Compound, Symmetry, Case, observed, Method, Remark, Result
AgC4N3, P-1, -, -, r2SCAN+D4, -, "lowest optical vibration at Γ 23 cm⁻¹; highest vibration at Γ, with the longitudinal shift 2286 cm⁻¹"
gallium oxide Ga2O3, Cmc2_1, -, Ga2O3 (C2/m): refractive index 1.92 (at 589 nm), "r2SCAN, of the electrons alone, at long wavelengths", -, refractive index 1.981; birefringence 0.035
rhodium vanadium oxide RhVO4, I4_1md, -, -, r2SCAN+rVV10, -, volume 10.1 Å³/atom
barium strontium silicide BaSrSi4, I-4m2, -, -, r2SCAN meta-GGA, -, net moment 0.00 μB/atom
barium bismuth telluride BaBiTe3, P4/nmm, -, -, "r2SCAN, for the best-conducting or the mean polarisation", -, energy of the lowest plasmon for the best-conducting or the mean polarisation 13.15 eV
Cu2GeS3, Imm2, no spin, Cu2GeS3 (Cc): band gap 1.59 eV (exciton photoluminescence); Cu2GeS3 (tetragonal ZnS-type): density 4.43 g/cm³ (X-ray), HSE06 hybrid DFT, -, calculated least direct gap 0.75 eV; density 4.40 g/cm³
AgPTe2, R-3m, -, -, r2SCAN meta-GGA, -, mean absorption of a small sphere in water from 700 to 1350 nm 1.6 μm² per μm³; mean absorption of a small sphere in water from 400 to 700 nm 5.2 μm² per μm³
RuYGeSb, Immm, -, -, r2SCAN meta-GGA, -, density 7.63 g/cm³; cohesive energy 4.83 eV/atom; states at Fermi level 0.447 per eV per atom
K2WS4, Pnma, -, -, r2SCAN+rVV10, -, density 3.36 g/cm³; energy above competing phases -94 meV/atom; cohesive energy 4.36 eV/atom
lithium tin phosphide LiSnP, P6_3mc, -, -, r2SCAN meta-GGA, without LO-TO splitting, top optical phonon 322 cm-1
TcRh5 intermetallic, P4/mmm, -, -, "phonons alone in PBEsol, at 300 K", -, mean free path of electrons at 300 K 6.4 nm
BiZnCaSrAs, Ima2, -, -, HSE06 hybrid DFT, -, calculated least direct gap 1.12 eV; density 5.47 g/cm³; energy above competing phases 90 meV/atom
Li5Au5Zn6Al4 intermetallic, I4, -, -, r2SCAN meta-GGA, -, volume 14.6 Å³/atom
MgScS2, R-3m, -, -, r2SCAN meta-GGA, -, volume 17.7 Å³/atom
tantalum iron phosphide TaFeP, F-43m, -, -, "r2SCAN, from the elastic constants", -, longitudinal sound speed of a polycrystal 6.10 km/s; shear sound speed of a polycrystal 3.36 km/s; Debye temperature from the elastic constants 462 K
CaSO4, I4_1/amd, -, CaSO4 (Cmcm): formation enthalpy -1432.7 kJ/mol (298 K), r2SCAN meta-GGA, -, energy of formation -2.38 eV/atom
CsRbPb2Br6, I-42m, "gap: HSE06, wavelength: 589, thickness: 500", -, HSE06 (with PBE's spin-orbit coupling added), -, calculated excess of the least direct gap over the band gap with spin-orbit coupling 0.00 eV
lanthanum ruthenium platinum silicide LaRuPtSi2, I-4m2, -, -, r2SCAN meta-GGA, -, volume 17.9 Å³/atom
strontium bismuth oxide SrBi2O4, I4/mmm, -, -, HSE06 hybrid DFT, -, calculated band gap 1.44 eV
silver magnesium indium iodide AgMgInI6, R3, -, -, r2SCAN+rVV10, -, "electron mass in the lightest direction 1.43 mₑ; electron mass in the heaviest direction 10.44 mₑ; density-of-states mass of the electrons 6.47 mₑ; electrons' distance to the next band at their edge 2.23 eV; electrons' least distance to the next band, among the states near their edge 2.13 eV; hole mass in the lightest direction 2.56 mₑ"
MoO3·H2O, P2_1/c, -, -, r2SCAN+rVV10, without LO-TO splitting, top optical phonon 3580 cm-1
ZrTiAs, I4/mmm, -, -, DFT (PBEsol), -, resistivity at 300 K of a square wire 8 nm wide 31.6 μΩ cm
lithium aluminum fluoride Li3AlF6, C2, -, -, r2SCAN meta-GGA, -, "electronic permittivity 1.88; lowest optical vibration 71 cm⁻¹; highest vibration at Γ, with the longitudinal shift 730 cm⁻¹; polar coupling factor 1/ε∞ − 1/ε0 0.417"
Pb5Bi2O4F8, P-1, -, -, r2SCAN meta-GGA, -, electronic permittivity by r2SCAN 3.94
La2SbH3, P-3m1, "temperature: 300, bands: hse06, carriers: holes, doping: 19", -, "AMSET without the carriers' screening of phonons (r2SCAN's bands fitted to HSE06's, with spin-orbit coupling)", -, rate at which polar phonons scatter holes in the pure crystal at 300 K 19.9 per ps
hafnium iridium bismuth arsenide Hf2Ir2BiAs, P-4m2, -, -, r2SCAN+rVV10, -, calculated band gap 0.00 eV
Ac2Pd5Ag intermetallic, I4/mmm, -, -, r2SCAN meta-GGA, -, phonon-limited resistivity at 300 K along the best direction in r2SCAN 5.24 μΩ cm; ratio of the highest to the lowest resistivity by direction in r2SCAN 1.07; phonon-limited resistivity at 77 K by Ziman's formula in r2SCAN 1.13 μΩ cm; rise of the phonon-limited resistivity with temperature at 300 K in r2SCAN 0.343 % per K; Drude lifetime of the electrons at 300 K 49.4 fs; plasma energy in r2SCAN 4.30 eV
thallium aluminum fluoride TlAlF4, P4/mmm, -, volume 14.23 Å³/atom (diffraction), r2SCAN+rVV10, -, volume 13.7 Å³/atom
LiSrPd intermetallic, P-6m2, -, -, r2SCAN meta-GGA, -, volume 24.3 Å³/atom
zirconium iron phosphide ZrFeP, Pnma, no spin, -, r2SCAN meta-GGA, -, density 7.14 g/cm³; cohesive energy 5.54 eV/atom; states at Fermi level 0.735 per eV per atom
AgAl2, I4/mmm, "wavelength: 4000, thickness: 10", -, DFT (PBEsol), -, yellowness b* -2; chroma C* 3; share of sunlight that a flat surface absorbs 15 %; transmittance of daylight through a film 10 nm thick 14 %; width of the hyperbolic range of photon energy 0.00 eV; contrast of the reflectance between polarisations at 4000 nm 0 points
strontium magnesium silicide SrMgSi, P4/nmm, -, -, DFT-LDA, -, energy of formation -0.46 eV/atom